First-principles data

## ordered PbS$_{0.25}$Se$_{0.75}$ (space group Cmmm, orthorhombic)
M06-SX results
computed lowest direct bandgap: 0.916 eV

## BaGe$_7$P$_{10}$ (space group P1, triclinic), in the BaSi$_7$P$_{10}$ lattice
HSE06 results
computed lowest direct bandgap: 1.347 eV

## C$_{12}$H$_{24}$N$_2$Se$_2$ (space group P$\bar{1}$, triclinic)
GW (G0W0@HSE06) results
computed lowest direct bandgap: 4.338 eV

## lead metastannate (space group C2/m, monoclinic), (001) plane strained biaxially by +0.75%
revPBE0 results
computed lowest direct bandgap: 3.953 eV
expt.: unstrained PbSnO3 (Fd-3m): band gap 2.8 eV (powder, UV-vis diffuse reflectance)